Computed values

Crystal  Space group  System  Functional  Remark  Result  observed
cubic ordered AlSb0.25As0.75  P-43m  +0.75% biaxial strain parallel to (001)  HSE06@PBE  -  theoretical band gap 1.29 eV  -
rhombohedral ordered In1.5Ga0.5O3  R3  -1% biaxial strain parallel to (0001)  HSE06@PBE  -  theoretical smallest direct gap 2.752 eV  -
cubic Ti3Fe5 intermetallic  Im-3m  -1% biaxial strain parallel to (001)  PBEsol  -  density 7.377 g/cm³; mean distance to the nearest neighbour 2.491 Å; shortest distance from Fe to its first shell of neighbours 2.491 Å; longest distance from Fe to its first shell of neighbours 2.491 Å; strain normal to the (001) plane 0.807 %  -
monoclinic Ga3PAsSb  Cm  -  PBE+D3(BJ)  -  hole mass (harmonic mean over directions) 0.099 m_e  -
ordered Hf0.5Zr0.5NBr  -  two-dimensional (2D) nanosheet, in-plane uniaxial ε = +3%, ⊥ shortest lattice translation  PBEsol  -  electron affinity 4.50 eV  -
tetragonal La2AuCoSb4 (lanthanum gold cobalt antimonide)  P-4m2  -0.75% biaxial strain parallel to (001)  LDA  -  net magnetic moment 0.21 μB per atom  -
TiTa2Si6  C222  -3% uniaxial strain along [010]  PET-MAD-S 1.6 (machine-learned potential)  -  energy relative to the unstrained cell 13.13 meV/atom; uniaxial stress, positive in tension -10.55 GPa  -
Ag5NiSn2  Pmm2  +2% uniaxial strain along [100]  LDA  -  lattice constant a 4.657 Å; lattice constant b 5.683 Å; lattice constant c 5.051 Å; density 10.38 g/cm³; mean distance to the nearest neighbour 2.777 Å; shortest distance from Ni to its first shell of neighbours 2.723 Å  -
BaHfGe2Cl  Cc  -  r²SCAN  -  volume 26.5 Å³ per atom  -
rhombohedral MnTi2SnO6 (manganese titanium tin oxide)  R3  +1% biaxial strain parallel to (0001)  PBEsol  -  net magnetic moment 0.50 μB per atom  -
rock-salt GaP  Fm-3m  -  PBEsol  -  density of states within about 0.2 eV of the Fermi level 0.528 states/eV per atom; mean Fermi velocity 8.390 10⁵ m/s; energy relative to the zinc blende structure 347.2 meV/atom  -
rhombohedral Zr2CO  R-3m  at 7.5 GPa  LDA  -  density of states within about 0.2 eV of the Fermi level 0.277 states/eV per atom; mean Fermi velocity 7.421 10⁵ m/s  -
tetragonal HfSnO4 (hafnium tin oxide)  P-4m2  -  r2SCAN+rVV10  -  theoretical smallest direct gap 2.683 eV  -
monoclinic ordered Sn0.25Ge0.75Se  Pm  -  LDA  -  volume 22.8 Å³ per atom  -
NbTeSe  -  two-dimensional (2D) nanosheet  revPBE  -  theoretical band gap 0.00 eV  -
CdCl2-type NiCl2  -  -  LDA (VWN)  -  net magnetic moment 0.67 μB per atom  -
Au3In2Ag  C2/m  -  PET-OMAD-S (machine-learned potential)  doubtful: it relaxed to a cell whose proportions differ from the given one's by over 8%  formation energy -0.06 eV per atom  -
trigonal TaPI  P3m1  -  r2SCAN+D3(BJ)  -  formation energy -0.38 eV per atom  -
Cd2Sb2Te5  P-3m1  -  PET-OMat-S+D3(BJ) (machine-learned potential)  -  elastic constant C44 24.73 GPa; Poisson's ratio (Hill average) 0.309  -
tetragonal CoAl3 intermetallic  P4/mmm  -  EAM (force field)  -  bulk modulus 87 GPa  -
Ag2GaAlO4  P-3m1  -  MACE-MPA-0 (machine-learned potential)  -  elastic constant C44 29.23 GPa  -
rutile SnO2  P42/mnm  +1.2% shear deformation between [001] and [100]  HSE06@PBE  -  theoretical band gap 2.72 eV  unstrained SnO2 (P42/mnm): band gap = 3.6 eV (300 K, optical)
monoclinic ordered Hf0.5Zr0.5Br2Cl2  P2  -  LDA  doubtful  hole mass (harmonic mean over directions) 1.526 m_e  -
ZrCd2  Fd-3m  on the lattice of ZrZn2  PW91  -  density of states within about 0.2 eV of the Fermi level 1.230 states/eV per atom  -
HfV2O7  Pa-3  +1.6% biaxial strain in the (111) plane  PBEsol  -  volume 17.7 Å³ per atom  unstrained HfV2O7 (Pa-3): volume = 16.77 Å³/atom (diffraction)
Lu2YAl3O9  Cmmm  -  SevenNet-l3i5 (machine-learned potential)  -  formation energy -3.16 eV per atom  -
ScInN2  P-3m1  -  HSEsol  -  theoretical band gap 1.69 eV  -
AlBNAs  P3m1  -  revTPSS  doubtful  density of states within about 0.2 eV of the Fermi level 0.126 states/eV per atom  -
monoclinic InAlO3 (indium aluminum oxide)  Cm  -2% biaxial strain parallel to (001)  PBEsol  -  longest distance from O to its first shell of neighbours 2.175 Å; strain normal to the (001) plane 1.032 %  -
ordered Sn0.5Ge0.5SSe  -  two-dimensional (2D) nanosheet  PBE  -  electron affinity 5.60 eV  -
Ba3HfTi2O9  P4/mmm  at 9 GPa  LDA  -  mean electron effective mass 0.58 electron masses  -
InFeSe2  I4/mcm  -  MACE-MPA-0 (machine-learned potential)  -  formation energy -0.19 eV per atom  -